First-principles data

crystal; space group; case; lab value; functional; remark; result
AgBiSTe (1 0 0) surface; P4/nmm; 7.0 Å thick film; -; DFT-LDA; -; work function φ 5.2 eV
BiLiSr; Pnma; neutral bismuth-on-strontium antisite defect (BiSr), 24-atom supercell, referenced to the pure elements; -; TPSS; doubtful: it includes the strain energy of another functional's geometry; ΔEf 2.5 eV
Be2Zn2CdSSe4; Imm2; -; -; HSEsol; doubtful: it includes the strain energy of another functional's geometry; alloy formation enthalpy from the Imm2 parent compounds Be2Cd3SSe4 and Be2Zn3SSe4 6.393 meV atom⁻¹
As5In7Sb2; Immm; -; -; DFT (PBEsol); -; N(E) within ~0.4 eV of EF 0.517 states/eV per atom
AlCsTe2; C2/c; -; -; MGGAC; -; me* 0.70 m0
Ba3C4Fe; P-1; -; -; DFT (PBEsol); -; magnetization M 0.1 μB per atom
ordered Ga0.25Al0.75N; Cc; neutral gallium-on-aluminum antisite defect (GaAl) (site 3 of 3), 32-atom supercell; Ga0.25Al0.75N (alloy, P63mc): band gap 5.2 eV (film, doped, 295 K, photoluminescence); HSEsol; -; "calculated largest energy gap near the Fermi level 4.409 eV; calculated HOMO-LUMO energy gap ΔEHL 4.409 eV"
CoHfSi; Pnma; silver at the hafnium position (AgHf), 1-in-8 replacement; -; DFT (PBEsol); -; N(E) within ~0.4 eV of EF 0.693 states/eV per atom
AlGaInSb3; Pm; -; -; r²SCAN+rVV10; -; "calculated largest energy gap near the Fermi level 0.566 eV; calculated HOMO-LUMO energy gap ΔEHL 0.566 eV"
Al3Ge2Mg3Pd (10-10) surface; P-62m; 11.7 Å thick film; -; hybrid DFT (HSE06); -; calculated energy band gap 0.0 eV
Al2Hf6Pt; P-62m; neutral hydrogen interstitial (H_i), 27-atom supercell; -; DFT-LDA; -; N(E) within ~0.4 eV of EF 0.806 states/eV per atom
CaCu2Al; P63/mmc; neutral Cu-on-Al antisite, 32-atom cell; -; DFT (r2SCAN); -; "mean outward displacement of first-shell atoms from the defect site -0.014 Å; max. displacement of host atoms 0.030 Å"
MgLa2HfO6; -; (11-20) film, about 11 Å thick, with S for the outermost O; -; SG4; -; ionisation energy 6.8 eV
ordered TiPtS0.5Se3.5; P3m1; neutral platinum monovacancy (VPt) (site 2 of 2), 36-atom supercell; -; rVV10; doubtful: the average over energy may be far from the value at the Fermi level itself, and can even change the other way; N(E) within ~0.4 eV of EF 0.485 states/eV per atom
AuCu3-type YTl3; Pm-3m; (111) surface, 10.8 Å film; -; DFT-LDA; doubtful; N(E) within ~0.2 eV of EF 0.666 states/eV per atom
NaMgLaTeO6; P21/m; Cs substituting for Na, 1 in 4; -; DFT (PBEsol); -; ΔE_sub 0.8 eV
AuHfTa (1 0 0) surface; P4/nmm; 8.6 Å thick film; -; mBEEF; -; N(E) within ~0.2 eV of EF 0.810 states/eV per atom
Ga3Ti2 (1 0 0) surface; P4/m; 15.5 Å thick film; -; DFT (PBEsol); -; work function φ 4.1 eV
C4Si3Ta; Amm2; neutral tantalum monovacancy (VTa), 32-atom supercell, referenced to the pure elements; -; SevenNet-0 (machine-learned potential); -; ΔEf 5.5 eV
MgLaGa2Al; I-4m2; -; -; DFT (r2SCAN); -; formation energy -0.6 eV/atom
HfOZr; P3m1; -; -; DFT (PBEsol); -; N(E) within ~0.4 eV of EF 0.320 states/eV per atom
ordered SnS0.75SeTe0.25; Pm; neutral tin monovacancy (VSn) (next to 4 S and 2 Se), 24-atom supercell; -; r²SCAN+D3(BJ); -; "mean outward displacement of first-shell atoms from the defect site 0.116 Å; max. displacement of host atoms 1.451 Å"
Fe5Ge2RuSiTi3; Cm; -; -; DFT (r2SCAN); -; formation energy -0.4 eV/atom
BCaN3Sr2; P4/mmm; -; -; PET-OMat-S (machine-learned potential); -; V/N 17 A^3/atom